orthorhombic ordered Sn$_{0.125}$Si$_{0.375}$Ge$_{0.5}$ [Amm2], +2.4% biaxial strain in the (010) plane | GFN1-xTB (tight binding) | energy relative to the unstrained cell 10.82 meV/atom | mean in-plane stress, positive in tension 2.910 GPa
rhombohedral Y$_{3}$AlN$_{4}$ [R$\bar{3}$m] | r²SCAN | formation energy -1.71 eV/atom
monoclinic Pb$_{2}$Sn$_{4}$SSe$_{5}$ [Cm], -0.5% uniaxial strain along [001] | MACE-MPA-0 (machine-learned potential) | energy relative to the unstrained cell 0.079 meV/atom | uniaxial stress, positive in tension -0.182 GPa
trigonal Nd$_{2}$O$_{2}$Se [P$\bar{3}$m1], -1% biaxial strain in the (0001) plane | r²SCAN | largest spin moment on one atom 2.678 μB
monoclinic Sc$_{2}$GaAlO$_{6}$ [Cm] | LAK | mean electron effective mass 1.63 m_e
Y3BiO4Se2 [Amm2], +1% biaxial strain in the (010) plane, other dimensions held | r2SCAN+rVV10 (remark: doubtful: the k-points may have missed a band edge, or a crossing of bands) | hole mass (harmonic mean over directions) 0.732 m_e
IrCuAl6 [P-6m2] | r²SCAN | lattice constant a 4.295 Å | lattice constant c 7.616 Å | density 5.700 g/cm³ | mean distance to the nearest neighbour 2.488 Å | shortest distance from Al to its first shell of neighbours 2.480 Å | longest distance from Al to its first shell of neighbours 2.810 Å
monoclinic Ag$_{3}$Cu$_{3}$In$_{2}$ [Pm] | PBEsol | volume 15.9 Å³/atom
Heusler Ni$_{2}$MgSn | PBEsol | volume 14.1 Å³/atom; vs expt.: volume 14.17 Å³/atom (diffraction)
Ba4InNbO8 [C2/m] | r²SCAN | lattice constant a 14.07 Å | lattice constant b 4.143 Å | lattice constant c 8.360 Å | density 6.321 g/cm³ | mean distance to the nearest neighbour 2.223 Å | β of the conventional cell 107.4 °
cubic Ca$_{2}$ZrTiO$_{6}$ [Fm$\bar{3}$m] | PBEsol | formation energy -3.20 eV/atom
cristobalite-type AlPO$_{4}$ [I$\bar{4}$] | LDA | bulk modulus 18 GPa; vs expt.: AlPO4 (berlinite, P3121): bulk modulus 36 GPa (single crystal, isothermal, K' assumed 4, diamond anvil cell XRD)
trigonal CdSnSeTe [P3m1] | PBE (remark: doubtful: it includes the strain energy of another functional's geometry) | formation energy -0.34 eV/atom
cubic LaScO$_{3}$ | HSE06 | theoretical smallest direct gap 4.175 eV; vs expt.: LaScO3 (Pnma): band gap 6.0 eV (onset of optical conductivity)
rutile-type CaBr$_{2}$ | TPSS | theoretical smallest direct gap 4.734 eV
orthorhombic Au$_{4}$In$_{3}$Sn [Pmm2], +3% biaxial strain in the (010) plane | PBE | lattice constant a 3.951 Å | lattice constant b 4.125 Å | lattice constant c 10.97 Å | density 11.62 g/cm³ | mean distance to the nearest neighbour 2.868 Å | shortest distance from Sn to its first shell of neighbours 2.849 Å
trigonal CaTiO$_{2}$Te [P3m1], +4.5% shear strain between [0001] and [1-100] | PBE (remark: without LO-TO splitting) | highest zone-center phonon frequency 550 cm-1
chalcopyrite CuGaSe$_{2}$ [I$\bar{4}$2d], +1% uniaxial strain along [110] | PBEsol | energy relative to the unstrained cell 0.562 meV/atom | uniaxial stress, positive in tension 0.838 GPa
PdTe2 [P-3m1] | r2SCAN+rVV10 | density of states within about 0.2 eV of the Fermi level 0.463 states/eV per atom | mean Fermi velocity 6.753 10⁵ m/s
SbInSeTe$_{2}$, freestanding sheet | HSEsol | theoretical smallest direct gap 1.131 eV
orthorhombic Ni$_{2}$InBi [Pmn2$_{1}$], +1.2% uniaxial strain along [010] | PBEsol | density of states within about 0.2 eV of the Fermi level 0.606 states/eV per atom | energy relative to the unstrained cell 0.383 meV/atom | uniaxial stress, positive in tension 0.700 GPa
monoclinic HfTiRu$_{2}$O$_{8}$ [P2/m], +1.2% uniaxial strain along [100] | r²SCAN | energy relative to the unstrained cell 0.566 meV/atom | uniaxial stress, positive in tension 1.511 GPa
orthorhombic Mg$_{3}$SeTe$_{2}$ [Imm2], +3% uniaxial strain along [100] | PBEsol (remark: without LO-TO splitting) | highest zone-center phonon frequency 276 cm-1
tetragonal Sn$_{2}$PbSi [P$\bar{4}$m2] | PBEsol | elastic constant C33 65.56 GPa | elastic constant C44 25.88 GPa | Poisson's ratio (Hill average) 0.300 | longitudinal speed of sound in a polycrystal 3.427 km/s | transverse speed of sound in a polycrystal 1.833 km/s | elastic Debye temperature 191.9 K
wurtzite AlN [P6$_{3}$mc], +2.4% uniaxial strain along [0001] | MEAM (force field) | volume 10.5 Å³/atom; vs expt.: unstrained AlN (P63mc): volume 10.43 Å³/atom (diffraction)
Ga6As5Sb [Cm] | PBEsol | formation energy -0.26 eV/atom
tetragonal In$_{2}$PF [P4/nmm] | SevenNet-l3i5 (machine-learned potential) | elastic constant C44 3.85 GPa
Fe5B2Ge [I4/mcm], on the lattice of Fe5B2Si | PBEsol | theoretical band gap 0.00 eV
rhombohedral TaNb$_{6}$N$_{7}$ [R$\bar{3}$] | PET-OMat-S (machine-learned potential) (remark: without LO-TO splitting) | highest zone-center phonon frequency 594 cm-1
trigonal MgCdHgSe$_{3}$ [P3m1] | LDA | volume 27.2 Å³/atom
Pb4C3Ge [Amm2], -1% biaxial strain in the (010) plane | rev-vdW-DF2 | volume 22.7 Å³/atom
orthorhombic GdNd$_{2}$Co$_{3}$Al [Cmcm] | PBE+U | volume 20.3 Å³/atom